DFT results

r²SCAN predicts that the (100) facet of AuAg4In (Cmmm) (8.2 Å thick film) has a WF of 4.4 eV.
PBEsol gives a neutral yttrium-on-lanthanum antisite in LaYAsSb (R3m) (28-atom supercell) an average DOS within approximately ±0.4 eV of the Fermi level of 0.189 states/eV per atom.
Measurements on bulk AgAlS2 (I-42d) find a band gap of 3.13 eV (single crystal, room-temperature gap). r²SCAN gives the (100) facet of AgAlS2 (Pna2_1) (16.4 Å thick film) a calculated band gap of 2.2 eV.
r²SCAN predicts that the (001) facet of MgScNi (Cmcm) (5.7 Å thick film) has a specific surface energy of 1.4 J m-2.
HSEsol predicts that the (100) facet of MgZn4Se5 (I-4) (13.5 Å thick film) has a CBM depth below vacuum of 4.3 eV.
r²SCAN gives the (10-10) surface of Ag3In (P63/mmc) (10.2 Å film) (remark: doubtful) an average DOS within approximately ±0.2 eV of the Fermi level of 0.295 states/eV per atom.
PBEsol gives Nb6Mo5Ru (Immm) (remark: without LO-TO splitting) a highest Γ-point phonon frequency of 257 cm-1.
PBEsol+SOC gives copper at the zinc position in BeZnS2 (Pna2_1) (1 out of 8) (remark: doubtful: the moment doesn't fit the electron count, so bands are partly filled on this k-mesh) a net spin magnetic moment per cell of 0.803 μ_B, a max. atomic spin moment m_s of 0.267 μ_B and a maximum magnitude of the site-projected orbital moment of 0.047 μ_B.
PBEsol gives the (110) facet of VNiGe (Pnma) (4.6 Å thick film) a specific surface energy of 1.9 J m-2.
r²SCAN gives a neutral copper-on-palladium antisite (site 6 of 7) in Pd14CuBi (Amm2) (32-atom supercell) an average outward breathing displacement of the defect's nearest neighbours of -0.029 Å and a largest displacement magnitude among host-lattice atoms of 0.059 Å.
HSE06 gives a neutral platinum-on-tin antisite in Sc2PtSn (P2_1/m) (32-atom supercell, referenced to the pure elements) (remark: doubtful: it includes the strain energy of another functional's geometry) an E_form of -0.5 eV.
LDA gives the (100) facet of Fe5Pd7 (C2/m) (13.2 Å thick film) a WF of 4.5 eV.